At the r2SCAN+U level, Cs2CoTe3O12 (space group R-3m) shows a calculated density of 5.88 g cm⁻³ and an energy relative to competing phases of -24 meV/atom.
According to r2SCANh, orthorhombic Al3TiN4 (space group Pmn2_1) has a calculated E_g^dir of 1.39 eV, a calculated density of 3.51 g cm⁻³ and an energy relative to competing phases of 214 meV/atom.
At the r2SCAN+U level, Rh2W3O12 (space group Pbcn) shows a modulus of elasticity in shear of 32 GPa and a Young's modulus E of 78 GPa.
At the HSE06 hybrid DFT level, Lu2GaAlO6 (space group P21/c) (remark: without LO-TO splitting) shows a highest phonon wavenumber at q = 0 (without LO–TO splitting) of 706 cm^-1.
According to r2SCAN meta-GGA, a neutral missing N atom (v_N) in triclinic Li23Zr12N23 (space group P1) (N-rich) has an E_f of 4.15 eV.
At the r2SCAN meta-GGA level, tetragonal VO(OH) (vanadium oxyhydroxide) (space group I4/m) shows a net magnetic moment μ of 0.50 Bohr magnetons per atom.
At the r2SCAN meta-GGA level, trigonal Ti6GaC5Sb (space group P3m1) shows a cell volume per atom of 12.3 A^3/atom.
According to r2SCAN meta-GGA, trigonal Ca2CuAl2Si3 (space group P3m1) has a mean E_vac for a set of vacancies of 1.57 eV.
At the r2SCAN+rVV10 level, triclinic MnZn7In16Sn8Sb31I (space group P1) shows a cell volume per atom of 33.1 A^3/atom.
At the SCAN level, orthorhombic NaMoO3 (space group Cmcm) shows a formation energy per atom of -2.08 eV atom⁻¹.
At the r2SCAN+rVV10 level, pyrochlore TlTaO3 shows a cell volume per atom of 15.0 A^3/atom.
At the r2SCAN+rVV10 level, Cs4NaIn2TaS8 (space group P42/nmc) shows a net magnetic moment μ of 0.00 Bohr magnetons per atom.
At the r2SCANh level, monoclinic Ba3WO6 (tribarium tungstate) (space group P2_1/c) shows a calculated E_g^dir of 4.21 eV and a calculated density of 6.81 g cm⁻³.
According to r2SCAN+rVV10, rhombohedral NaTi5O4 (space group R3m) has a formation energy per atom of -2.29 eV atom⁻¹.
At the r2SCAN meta-GGA level, CaCu5-type YCu5 shows a formation energy per atom of -0.19 eV atom⁻¹.
According to r2SCAN meta-GGA, cubic SrCr3O4 (space group Pm-3n) has a net magnetic moment μ of 0.00 Bohr magnetons per atom.
Measurements on MgF2 (P42/mnm) find a band gap of 12.4 eV (reflectance). At the HSE06 hybrid DFT level, monoclinic MgF2 (magnesium fluoride) (space group P2/m) shows a calculated E_g of 9.23 eV.
According to r2SCAN meta-GGA, tetragonal Ba7Hf4Nb2O19 (space group I4/mmm) has a net magnetic moment μ of 0.00 Bohr magnetons per atom.
At the r2SCAN+rVV10 level, hexagonal LiTaO2 (space group P6_3/mmc) shows a cell volume per atom of 9.4 A^3/atom.
At the RPBE level, the (001) surface of Pt10As3Te17 (space group Cm) shows a RPBE adsorption energy of H of 0.07 eV.
At the r2SCAN meta-GGA level, Cu12Co2Te13 (space group P1) shows a cell volume per atom of 24.5 A^3/atom.
At the HSE06 hybrid DFT level, ZrGe7O16 (space group Immm) shows a calculated density of 6.08 g cm⁻³ and an energy relative to competing phases of 62 meV/atom.
According to r2SCAN meta-GGA, the (110) surface of LiMgNiSb (space group F-43m) (remark: on (110), nearest to Ni) has a kinetic barrier to dissociative adsorption of H2 gas with the r2SCAN meta-GGA of 0.13 eV.
At the r2SCAN meta-GGA level, orthorhombic KLiTa4Te3 (space group Cmcm) shows a cell volume per atom of 24.7 A^3/atom.